Simulation summary

| Crystal | Symmetry | System | lab value | Method | Remark | Result |
|---|---|---|---|---|---|---|
| Mo2VReS8 | P-6m2 | +2% biaxial strain in the (0001) plane | - | vdW-DF-C09 | - | near-Fermi-level density of states (DOS, window half-width ≈ 0.4 eV) 0.362 states/eV per atom; spin polarization near EF 2.23 %; maximum local spin moment 0.590 Bohr magnetons |
| wurtzite LiF | P6_3mc, No. 186 | - | LiF (Fm-3m): highest zone-centre phonon 305.2 cm⁻¹ | DFT-PBE | without LO-TO splitting | ω_max(Γ) 525 cm⁻¹ |
| As2Se3 | C2/m | - | - | PET-OMat-S+D3(BJ) (machine-learned potential) | without LO-TO splitting | ω_max(Γ) 246 cm⁻¹ |
| Al2GaInAs2Sb2 | Pm, No. 6 | - | - | DFT-PBE | - | energy difference ΔE with respect to the Fmm2 ordered configuration 4.413 meV atom⁻¹ |
| ZrGeSiO6 | P2, No. 3 | - | - | rigid-ion Morse (force field) | - | average volume per atom 19.0 Å³ per atom |
| Al9CuAg2 | P4/mmm, No. 123 | +2.4% biaxial strain in the (001) plane | - | WC | - | near-Fermi-level density of states (DOS, window half-width ≈ 0.4 eV) 0.357 states/eV per atom |
| Sb2Se3 | - | freestanding sheet | - | DFT-PBE | - | a-axis length 4.038 Å; b lattice parameter 10.51 Å; ⟨dNN⟩ 2.698 Å; separation of the outermost nuclei along the surface normal 5.869 Å |
| Pb3S2Se | I4/mmm | +1% biaxial strain in the (001) plane | - | HSE06@PBE | - | calculated energy band gap 0.61 eV |
| Ga2In3AsN6 | P3m1, No. 156 | - | - | GFN1-xTB (tight binding) | - | GH 15.83 GPa; Hill Young's modulus EH 44.67 GPa; elastic stiffness coefficient c11 107.2 GPa; elastic stiffness coefficient c12 96.40 GPa; elastic stiffness coefficient c13 52.80 GPa; elastic stiffness coefficient c33 135.5 GPa |
| Pd3Pt2Fe3 | P-4m2, No. 115 | - | - | DFT (LDA) | - | magnetic moment per atom 1.31 μ_B/atom |
| GeSi4 | R3m, No. 160 | -2% uniaxial strain along [0001] | - | DFT-PBE | - | average volume per atom 20.7 Å³ per atom |
| BiFeCl | Pmn2_1, No. 31 | - | - | SevenNet-l3i5 (machine-learned potential) | - | bulk elastic modulus 42 GPa |
| hcp Ag | P63/mmc | - | Ag (Fm-3m): Poisson's ratio 0.38 (bulk), longitudinal speed of sound 3650 m/s (298 K), transverse speed of sound 1.6 km/s (isotropic); Ag (phase not stated): Debye temperature 220 K (103.14 K, calorimetric, from Debye function at the stated temperature, heat capacity) | SevenNet-0 (machine-learned potential) | - | elastic stiffness coefficient c44 15.82 GPa; Poisson's ratio νH in the Hill approximation 0.408; polycrystalline longitudinal sound velocity 3.403 km/s; isotropic aggregate VS 1.340 km/s; θD from elastic constants 172.2 K |
| Sn4S7Se | R3m, No. 160 | - | - | PET-MAD-S 1.6 (machine-learned potential) | - | lowest zone-center optical phonon frequency (negative if imaginary) 61.35 cm⁻¹ |
| Mn3Ni6InGa2 | P-3m1 | -1.2% biaxial strain in the (0001) plane | - | DFT-PBE | - | average volume per atom 12.6 Å³ per atom |
| MgGeO3 ilmenite | - | on the lattice of MgCoO3 | unstrained MgGeO3 (ilmenite structure, R-3): longitudinal speed of sound 7.97 km/s (polycrystal), transverse speed of sound 4.21 km/s (polycrystal) | DFT-PBE | - | elastic stiffness coefficient c33 318.8 GPa; elastic stiffness coefficient c44 93.22 GPa; Poisson's ratio νH in the Hill approximation 0.278; polycrystalline longitudinal sound velocity 8.258 km/s; isotropic aggregate VS 4.577 km/s; θD from elastic constants 713.5 K |
| CoK3F6 | Fm-3m, No. 225 | +3% biaxial strain in the (001) plane | - | rSCAN | - | magnetic moment per atom 0.40 μ_B/atom |
| BiAgRb2Cl6 | Fm-3m, No. 225 | - | - | DFT-PBEsol | - | average electron effective mass 0.37 m_0 |
| KRbCl2 | P4/mmm, No. 123 | +1.5% uniaxial strain along [100] | - | DFT-r2SCAN | - | total (electronic + ionic) dielectric constant 5.2 |
| In2GeSiO7 | Cm | - | - | DFT-PBE | - | lowest zone-center optical phonon frequency (negative if imaginary) 95.30 cm⁻¹; average electronic part of the relative permittivity 3.700 |
| zinc-blende GaP | F-43m | - | Knoop hardness 9.45 GPa (25 g load, varies by ±1550 MPa with indenter orientation), longitudinal speed of sound 6.3 km/s, transverse speed of sound 3.75 km/s, Debye temperature 450 K (zincblende) | PW91 | - | empirical-model Hv 7.469 GPa; polycrystalline longitudinal sound velocity 6.075 km/s; isotropic aggregate VS 3.545 km/s; θD from elastic constants 422.7 K |
| Ga4ZnCdO8 | F-43m, No. 216 | - | - | HSE06@PBE | - | calculated minimum direct band gap 3.603 eV |
| GaIn3Se4 | P3m1, No. 156 | - | - | GW (G0W0 from PBEsol) | - | calculated minimum direct band gap 0.903 eV |
| TlGaSeTe | P-6m2 | - | - | PBE+D3(BJ) | - | average volume per atom 30.2 Å³ per atom |
| In2CdGeO6 | P-6m2, No. 187 | - | - | DFT (LDA) | - | near-Fermi-level density of states (DOS, window half-width ≈ 0.2 eV) 0.088 states/eV per atom |
| AlIn2YN4 | Pmm2, No. 25 | - | - | DFT-HSE06 | doubtful: the step to a band edge, which was taken from another method's bands, may not hold here | calculated energy band gap 1.14 eV |
| Ru4Mo | P-6m2, No. 187 | -1% biaxial strain in the (0001) plane | - | PET-OMat-S (machine-learned potential) | - | elastic strain energy 4.825 meV atom⁻¹; direction-averaged in-plane stress σip (positive for tension) -5.719 GPa |
| Mg3Tm3Cr8 | Immm | - | - | DFT-PBE | - | average volume per atom 18.6 Å³ per atom |
| InAl5P2As4 | Pmm2 | +2.4% biaxial strain in the (010) plane | - | DFT-PBEsol | - | first-shell In bond distance (max.) 2.624 Å; strain component in the direction normal to (010) -1.425 % |
| gray tin (Sn) | - | - | - | vdW-DF-cx | - | near-Fermi-level density of states (DOS, window half-width ≈ 0.2 eV) 0.078 states/eV per atom |
| rhombohedral FeLaO3 | R-3c, No. 167 | - | - | DFT-PBE | doubtful | calculated minimum direct band gap 0.646 eV |
| Sn4S2SeTe | Pmmm, No. 47 | - | - | DFT-PBEsol | - | ρ 5.896 g cm⁻³; ⟨dNN⟩ 2.940 Å; a-axis length 4.196 Å; b lattice parameter 5.960 Å; lattice constant c 8.395 Å; mean distance d_avg of the 6 nearest atoms from the Sn site 2.972 Å |